fluorite-type CoSi2 in Fm-3m, Ga substituting for Si, 1 in 16 / LDA (remark: doubtful: it includes the strain energy of another functional's geometry) / substitution energy E_sub 0.72 eV
In2AlGaO6 in Cm / LDA / alloy formation enthalpy from the C2/m parent compounds InGaO3 and InAlO3 4.950 meV atom⁻¹
TiV4Si3 in I4/mcm, (101) surface, 6.3 Å film / r2SCAN / work function Φ 4.07 eV
monoclinic MoSSe in Cm, ultrathin sheet, 2-layer stack / HSE06@PBE / calculated lowest direct bandgap 1.904 eV
SrCaFe4As4 in Cmmm / PBE / electronic density of states near the Fermi level (within about 0.4 eV) 0.752 states/eV per atom
orthorhombic InGa2As3 in Imm2, (1 0 0) surface, 8.1 Å slab / RPBE / electron affinity (EA) 3.75 eV
tetragonal Zr4AuP in P4/mcc / PBEsol / softest optical mode frequency at q = 0 (negative if unstable) 85.30 cm-1
rhombohedral ordered In0.5Al0.5N in R3m, substitutional carbon on the nitrogen site (next to 1 Al and 3 In), on 1 of 14 sublattice sites / LDA (remark: doubtful: the moment doesn't fit the electron count, so bands are partly filled on this k-mesh) / total spin magnetic moment of the cell 0.778 μ_B / largest on-site spin moment 0.193 μ_B
tetragonal ordered Cd0.8Hg0.2S in I-4m2, (1 0 0) surface, 4.2 Å slab / LAK / electron affinity (EA) 4.02 eV
tetragonal LaBiAl2O6 in P4/mmm / TPSS (remark: doubtful) / conduction-band effective mass 0.46 m₀
tetragonal IrCoNiSi6 in I4mm, (1 0 0) surface, 7.7 Å slab / PBEsol / surface energy 1.60 J m⁻²
ceria (CeO2), (1 1 1) surface, 12.5 Å slab / HSE06 / calculated lowest direct bandgap 3.640 eV [measured: bulk CeO2 (cubic fluorite, Fm-3m): smallest direct gap 3.27 eV (powder, UV-vis absorption)]
trigonal WMoSe3Te in P3m1, neutral selenium vacancy (site 1 of 3), supercell of 24 atoms / r²SCAN+rVV10 / average outward breathing displacement of the defect's nearest neighbours -0.033 Å / maximum atomic displacement in the host lattice 0.038 Å
CaGe2Sn3O6 in Cm / PBE (remark: doubtful: the cell and its end members may not have kept one structure) / alloy formation enthalpy from the P4mm parent compounds CaSnO2 and GeSnO2 -17.25 meV atom⁻¹
Nb3B2 in P4/mbm / PBEsol / cell volume per atom 12.4 Å3/atom
monoclinic In2Ga4PSb5 in Pm, substitutional tellurium on the antimony site (site 2 of 5), on 1 of 10 sublattice sites / r²SCAN+SOC (remark: doubtful: it includes the strain energy of another functional's geometry) / substitution energy E_sub 0.16 eV
CaCu5-type lanthanum pentanickel in P6/mmm / r2SCAN / electronic density of states near the Fermi level (within about 0.4 eV) 0.810 states/eV per atom / spin polarisation of the electronic states near the Fermi level -52.22 % / largest on-site spin moment 0.491 μ_B
rock salt yttrium arsenide in Fm-3m, substitutional phosphorus on the arsenic site, on 1 of 16 sublattice sites / r2SCAN / electronic density of states near the Fermi level (within about 0.4 eV) 0.075 states/eV per atom
orthorhombic hafnium oxide in Pca21, (0 1 0) surface, 5.0 Å slab / PBEsol / VBM depth below vacuum 7.23 eV
rhombohedral Mg4Ti2SiGeO12 in R3 / RPBE / harmonic average of the effective mass of holes over crystal directions 1.633 m₀
tetragonal PtNiGa2 in P4/mmm, (1 1 0) surface, 6.4 Å slab / PBE (remark: doubtful) / electronic density of states near the Fermi level (within about 0.2 eV) 0.549 states/eV per atom
monoclinic Al6AsPN4 in Cm / LDA (remark: doubtful: it includes the strain energy of another functional's geometry) / alloy formation enthalpy from the Cmc21 parent compounds Al3PN2 and Al3AsN2 1.228 meV atom⁻¹
monoclinic GeSi2 in Cm, neutral interstitial germanium, 36-atom supercell, Ge-rich conditions / AM05 (remark: doubtful: it includes the strain energy of another functional's geometry) / formation energy E_f 2.65 eV
monoclinic NaLiY2Se4 in C2/m, neutral interstitial yttrium, supercell size: 32 atoms, reference: pure elements / PBE (remark: doubtful: it includes the strain energy of another functional's geometry) / formation energy E_f -0.14 eV
B1 indium phosphide, neutral indium vacancy, supercell of 32 atoms / r2SCAN / electronic density of states near the Fermi level (within about 0.4 eV) 0.501 states/eV per atom
monoclinic Bi2Sb2SeTe5 in C2/m, ultrathin sheet, 3-layer stack / rev-vdW-DF2 / VBM depth below vacuum 5.10 eV
trigonal ordered In0.125Ga0.875Se in P3m1, neutral interstitial lithium atom, supercell of 48 atoms / PBE+D3(BJ) / maximum atomic displacement in the host lattice 0.196 Å
zinc blende Sn0.5Ge0.5, neutral interstitial tin, 32-atom supercell, Sn-rich conditions / PBEsol / formation energy E_f 2.73 eV
trigonal Mg3H4Se5 in P-3m1, neutral hydrogen vacancy (site 2 of 2), supercell of 36 atoms / PBE+D3(BJ) (remark: doubtful: the moment doesn't fit the electron count, so bands are partly filled on this k-mesh) / total spin magnetic moment of the cell 0.731 μ_B / largest on-site spin moment 0.135 μ_B
Cd3HgSTe2Se in Cm, neutral Se vacancy, 32-atom cell / r2SCAN / average outward breathing displacement of the defect's nearest neighbours -0.171 Å / maximum atomic displacement in the host lattice 2.100 Å
trigonal Cu2Al3 in P-3m1, (0001) surface, 15.0 Å slab / PW91 (remark: doubtful: it includes the strain energy of another functional's geometry) / surface energy 1.10 J m⁻²
orthorhombic Sc2AlN3 in Immm, (0 0 1) surface, 18.5 Å slab / LDA / calculated band gap 0.58 eV